Calculated properties

We ran PBE on a (110) slab of zinc-blende Si₀.₅Ge₀.₅ (H-capped slab of thickness 6.0 Å) and found that its ionization energy is 4.73 eV.
When a (112̄0) slab of ordered Hg₀.₅Zn₀.₅S [R3m, No. 160] (d_slab = 6.0 Å) is calculated with PBE, the ionization energy is 5.90 eV.
When an atomically thin sheet of ordered SbSBr₀.₅I₀.₅ [Pmn2₁, No. 31] (2-layer stack) is calculated with r²SCAN+rVV10, the ionization energy is 5.88 eV.
When a (112̄0) slab of wurtzite cadmium telluride [P6₃mc, No. 186] (d_slab = 4.7 Å) is calculated with PBE, the ionization energy is 5.58 eV. In the lab, CdTe (F-43m) shows an ionisation energy of 5.8 eV.
We ran vdW-DF2 on an atomically thin sheet of In3 S1 Se2 [Cm, No. 8] (2-layer stack) and found that its ionization energy is 5.89 eV.
We ran HSE06 on a sheet of ZnI2 and found that its ionization energy is 6.79 eV.
When a (112̄0) slab of ordered Si₀.₅Ge₀.₂₅Sn₀.₂₅ [R3m, No. 160] (H-capped slab of thickness 6.1 Å) is calculated with PBEsol, the ionization energy is 4.73 eV.
When an atomically thin sheet of Pt1 Se4 Sn1 [P2/m, No. 10] (2-layer stack) is calculated with LDA, the ionization energy is 5.53 eV.
When a (001) film of NaAsF6 (about 8 Å thick (on the ordered crystal's own axes), with Br for the outermost F) is calculated with LDA, the ionization energy is 7.59 eV.
When a (112̄0) slab of lanthanum oxyselenide [P3̄m1, No. 164] (d_slab = 8.1 Å) is calculated with PBE, the ionization energy is 4.00 eV.
When an atomically thin sheet of antimony triselenide [Pnma, No. 62] (2-layer stack) is calculated with LDA, the ionization energy is 5.12 eV. Measurements on Sb2Se3 (orthorhombic, Pbnm setting, Pnma) find an ionisation energy of 5.13 eV ((100) face, XPS valence band edge and secondary electron cut-off).
When an atomically thin sheet of S1 Se1 W1 is calculated with PBE (remark: doubtful), the ionization energy is 5.76 eV.
We ran PBEsol on a (112̄0) slab of Bi1 Na1 Te2 [R3m, No. 160] (d_slab = 10.5 Å) and found that its ionization energy is 4.97 eV.
We ran PBE on the (11-20) surface of MgCdZnO3 [P3m1] (4.7 Å film) and found that its ionization energy is 5.37 eV.
When the (001) surface of MgGeO3 [C2/m] (12.5 Å film) is calculated with PBEsol, the ionization energy is 6.42 eV.
When a (100) slab of Ag1 Li1 S1 [Cmcm, No. 63] (d_slab = 4.5 Å) is calculated with PBE+D3, the ionization energy is 5.45 eV.